Computed values

Task: estimate the DFT-HSE06 result for a molybdenum-on-gallium substitution (site 2 of 2) in CaGa4O7 in C2/c (1 in 16).
Answer: computed width of the largest electronic gap close to EF 3.099 eV, computed ε(lowest unoccupied) − ε(highest occupied) 0.899 eV and cell spin magnetic moment 1 μB

Task: estimate the HSE12s result for coesite (silicon(IV) oxide).
Answer: computed width of the largest electronic gap close to EF 8.184 eV and computed ε(lowest unoccupied) − ε(highest occupied) 8.184 eV
As measured, SiO2 (amorphous) has a band gap of 8.9 eV (approximate).

Q: What does r2SCAN+D3(BJ)-ATM give for a selenium-on-oxygen substitution (site 2 of 2) in orthorhombic lanthanum gallium oxide (1 in 24) (remark: doubtful: the cells may differ in a second way, such as a distortion that only some of them made, so their differences needn't come from the stated change)?
A: The computed width of the largest electronic gap close to EF is 3.351 eV and the computed ε(lowest unoccupied) − ε(highest occupied) is 3.351 eV.
Experimentally, undoped LaGaO3 (Pnma) has a band gap of 4.4 eV.

Q: What does HSEsol give for BaCu3O4 in Cmmm (remark: doubtful)?
A: The computed width of the largest electronic gap close to EF is 2.472 eV, the computed ε(lowest unoccupied) − ε(highest occupied) is 2.472 eV and the max. atomic spin moment ms is 0.637 μB.

Task: estimate the DD-r2SCANH result for LaTaN2O in Pmc21.
Answer: computed width of the largest electronic gap close to EF 2.287 eV and computed ε(lowest unoccupied) − ε(highest occupied) 2.287 eV
When LaTaN2O (perovskite) is measured, the optical gap is 2.0 eV (powder, from absorption onset wavelength, diffuse reflectance).

Task: estimate the HISS result for a neutral O vacancy (site 2 of 3) in BaScAsO5 in C2/c (32-atom cell).
Answer: computed width of the largest electronic gap close to EF 5.513 eV and computed ε(lowest unoccupied) − ε(highest occupied) 5.513 eV

Q: What does PBEsol+U give for KCr3O8 in P-1?
A: The computed width of the largest electronic gap close to EF is 1.615 eV and the computed ε(lowest unoccupied) − ε(highest occupied) is 1.615 eV.

Q: What does HSE12s give for a neutral vacant lead site (site 1 of 5) in Pb5SnS5Te in Cm (36-atom cell)?
A: The computed width of the largest electronic gap close to EF is 1.534 eV and the computed ε(lowest unoccupied) − ε(highest occupied) is 1.534 eV.